| Crystal | Symmetry | Case | Method | Remark | Result | expt. |
|---|---|---|---|---|---|---|
| Sn3WS4Se4 | P-6m2 | - | rVV10 | - | volume 23.5 Å^3/atom | - |
| (110)-oriented zinc blende BSb surface | - | 3.7 Å film | GGA-PBE | - | surface energy γ 0.91 J m-2 | - |
| (110)-oriented TiCo surface | Pm-3m | 4.1 Å film | r2SCAN meta-GGA | doubtful | work function Φ 4.15 eV | - |
| Ge<sub>5</sub>Si | P6<sub>3</sub>mc | neutral Ge vacancy (site 1 of 5), 36-atom cell | GGA-PBE | doubtful | total spin magnetic moment of the cell 0.500 μB; maximum atom-resolved spin moment 0.058 μB | - |
| VCoCu | I4mm | - | DFT-LDA | - | net magnetic moment μ 0.00 μ_B/atom | - |
| (111)-oriented Cs<sub>2</sub>GeCl<sub>6</sub> surface | Fm-3m | 22.8 Å film | DFT-LDA | - | surface energy γ 0.13 J m-2 | - |
| Fe<sub>2</sub>PCl | P4mm | 2D form, 1 layer | DFT-LDA | doubtful: it includes the strain energy of another functional's geometry | E<sub>form</sub> -0.21 eV atom⁻¹ | - |
| Sr2CrO4Cl | Pbcm | neutral C interstitial, 32-atom cell | GGA-PBEsol | - | total spin magnetic moment of the cell 6 μB; maximum atom-resolved spin moment 1.337 μB | - |
| MoTeSe | - | 2D form | SevenNet-0 (machine-learned potential) | doubtful | mixing energy relative to isostructural MoTe<sub>2</sub> and MoSe<sub>2</sub> sheets -20.56 meV/atom | - |
| NbW | Cmmm | (010) surface, 6.8 Å film | r²SCAN+SOC | - | surface energy γ 2.94 J m-2 | - |
| ε-HfH2 | I4/mmm | neutral N interstitial, 24-atom cell, H-rich | r²SCAN+rVV10 | doubtful: it includes the strain energy of another functional's geometry | formation enthalpy -0.41 eV | - |
| HfTa<sub>3</sub>C<sub>4</sub> | Pm-3m | N-for-C substitution (next to 6 Ta), 1 in 16 | GGA-PBE | - | electronic DOS in a window of about ±0.4 eV centered on the Fermi energy 0.308 states/eV per atom | - |
| MgSiP2 | Pna21 | (010) surface, 12.1 Å film | HSE06@PBE | - | computed E<sub>g</sub> (direct) 2.541 eV | bulk MgSiP2 (chalcopyrite, I-42d): band gap = 2.34 eV (UV-vis-NIR transmittance) |
| (11-20)-oriented SnGe<sub>3</sub> surface | R3m | 4.2 Å film, hydrogen-capped | GGA-PBEsol | - | conduction band minimum below the vacuum level 3.29 eV | - |
| InAlPSb | Pmm2 | neutral Sb vacancy, 32-atom cell | GGA-PBE | - | total spin magnetic moment of the cell 0.998 μB; maximum atom-resolved spin moment 0.051 μB | - |
| (001)-oriented In<sub>2</sub>Ga surface | I4/mmm | 6.3 Å film | GGA-PBE | doubtful: it includes the strain energy of another functional's geometry | surface energy γ 0.32 J m-2 | - |
| Sn<sub>3</sub>Ge<sub>5</sub>Si<sub>4</sub>C<sub>4</sub> | Cm | - | DFT-LDA | doubtful: it includes the strain energy of another functional's geometry | ΔE<sub>mix</sub> vs. Pmn21 Ge<sub>2</sub>SiC and Pmn21 Sn<sub>2</sub>SiC -10.39 meV/atom | - |
| SnPtSe<sub>4</sub> | P-3m1 | Al-for-Sn substitution, 1 in 4 | rev-vdW-DF2 | - | electronic DOS in a window of about ±0.4 eV centered on the Fermi energy 0.207 states/eV per atom | - |
| (001)-oriented Mo surface | - | 11.1 Å film | GGA-PBE | - | computed bandgap energy 0.00 eV | bulk Mo (Im-3m): band gap = 0 eV (a metal, no gap) |
| WSeS | C2/m | sheet, 1 layer | DFT-LDA | - | ionization potential 5.64 eV | - |
| BAs | - | O-for-As substitution in a sheet, 1 in 16 | GGA-PBE | - | conduction band minimum below the vacuum level 4.05 eV | - |
| ceria (CeO2) | Fm-3m | P substituting for O, 1 in 16 | PBE0 | - | computed largest gap near E<sub>F</sub> 1.747 eV; computed gap between the highest occupied and lowest unoccupied levels 0.000 eV; total spin magnetic moment of the cell 1 μB; maximum atom-resolved spin moment 0.294 μB | undoped CeO2 (Fm-3m): band gap = 3.2 eV (approximate value) |
| (10-10)-oriented Ca<sub>2</sub>PbF<sub>6</sub> surface | P-3m1 | 13.9 Å film | GGA-PBE | - | conduction band minimum below the vacuum level 1.94 eV | - |
| InGaSe2 | - | neutral Ga vacancy in a sheet, 48-atom cell, from the pure elements | DFT-LDA | doubtful: it includes the strain energy of another functional's geometry | formation enthalpy 2.46 eV | - |